DFT results

Calculations on a (100)-oriented surface of Ga2BN3 (Imm2, orthorhombic) (7.4 Å film) with r²SCAN yield an electron affinity of 3.47 eV. With MACE-MPA-0 (machine-learned potential), we obtain for a (10-10)-oriented surface of scandium platinum selenide (Sc6PtSe2) (P-62m, hexagonal) (19.4 Å film) a surface energy of 0.59 J/m². Calculations on a (001)-oriented surface of zirconium titanate (ZrTiO4) (C2/m, monoclinic) (21.7 Å film) with HSE yield an electron affinity of 3.13 eV. Calculations on yttrium molybdenum oxide (Y3MoO6) (R-3, rhombohedral) with r²SCAN yield a lattice constant a of 9.480 Å and a lattice constant c of 10.90 Å. Calculations on a (010)-oriented surface of iridium aluminum germanide (Ir2Al8Ge) (C2/m, monoclinic) (7.1 Å film) with r²SCAN yield a surface energy of 1.29 J/m². With optB88-vdW, we obtain for a H_i^{0} center in Sr3CuSn3 intermetallic (P-1, triclinic) (28-atom cell) a density of states within about 0.4 eV of the Fermi level of 0.394 states/eV per atom. With r²SCAN, we obtain for zirconium gallium boride (Zr2GaB) (R-3m, rhombohedral) a lattice constant a of 3.471 Å, a lattice constant c of 20.37 Å, a density of 6.164 g/cm³, a mean distance to the nearest neighbour of 2.524 Å and a mean distance from B to its 6 nearest neighbours of 2.406 Å. With HISS, we obtain for a (101)-oriented surface of Y3Pt2Ni intermetallic (P4/mmm, tetragonal) (13.0 Å film) a work function of 3.58 eV. Calculations on a Mg_i^{0} center in magnesium cadmium zinc sulfide (Mg2Cd2Zn3S7) (P1, triclinic) (28-atom cell) with HSE yield a largest shift of a host atom of 1.876 Å. Calculations on TaCoNi (I4mm) with r²SCAN (remark: doubtful: it includes the strain energy of another functional's geometry) yield a formation energy of -0.17 eV per atom. Experiment gives RuSi4P4 (P1) a band gap of 1.9 eV (powder, diffuse reflectance). Calculations on RuSi4P4 (P1) with r2SCANh yield a theoretical widest gap near the Fermi level of 2.238 eV and a theoretical gap between filled and empty levels of 2.238 eV. With r2SCAN+D3(BJ), we obtain for the (001) surface of Ti2NbGe6 (C222) (6.7 Å film) a work function of 4.21 eV. With PBEsol+DMFT, we obtain for Ti2RuRhCo2Al2 (P-4m2) a theoretical band gap of 0.00 eV. With LDA, we obtain for the (100) surface of WPt2Ni (I4/mmm) (3.8 Å film) a density of states within about 0.2 eV of the Fermi level of 1.305 states/eV per atom. Experiment gives bulk GeP (C2/m) a band gap of 0.9 eV. Calculations on a (110)-oriented surface of tetragonal germanium phosphide (7.5 Å film) with HISS yield a theoretical band gap of 0.00 eV. With GGA-PBEsol, we obtain for the (100) surface of Pt2CuZn (I4/mmm) (5.9 Å film) a theoretical band gap of 0.00 eV. Calculations on a Se_Te center (site 1 of 3) in Cd2Hg2STe3 (Pmm2, orthorhombic) (1 in 12) with vdW-DF2 (remark: doubtful: it includes the strain energy of another functional's geometry) yield a substitution energy of -0.20 eV. Calculations on a (100)-oriented surface of Pt5Al intermetallic (C2/m, monoclinic) (11.5 Å film) with GGA-PBEsol yield a surface energy of 1.89 J/m². Calculations on a (11-20)-oriented surface of tungsten diboride (WB2) (R-3m, rhombohedral) (4.5 Å film) with HSE (remark: doubtful: it includes the strain energy of another functional's geometry) yield a surface energy of 3.13 J/m². With r²SCAN, we obtain for a (11-20)-oriented surface of titanium tantalum gallium carbide (Ti3TaGa2C2) (P3m1, trigonal) (6.1 Å film) a mean distance to the nearest neighbour of 2.195 Å, a distance between the film's outermost nuclei of 4.664 Å and a shortest distance between two atoms of 1.995 Å. Calculations on a Ge_Al center in aluminum tin oxide (AlSnO3) (P-31m, trigonal) (1 in 6) with mBEEF (remark: doubtful: it includes the strain energy of another functional's geometry) yield a substitution energy of 4.56 eV. Calculations on a Br_F center in lithium strontium copper fluoride (LiSrCuF6) (P312, trigonal) (1 in 18) with r2SCAN+rVV10 yield a net spin moment of the cell of 6 μB and a largest spin moment on one atom of 1.236 μB. Calculations on a Ga_Sn center (next to 11 Ag and 1 Sn) in Ag8Sn3 intermetallic (C2/m, monoclinic) (1 in 9) with GGA-PBEsol yield a substitution energy of -0.05 eV. With r²SCAN, we obtain for Cd5InHg2Zn4S12 (P3m1, trigonal) (far pair) (remark: doubtful: the reference from which the result counts may be unsound) an interaction energy of the pair (negative for attraction) of 0.039 eV.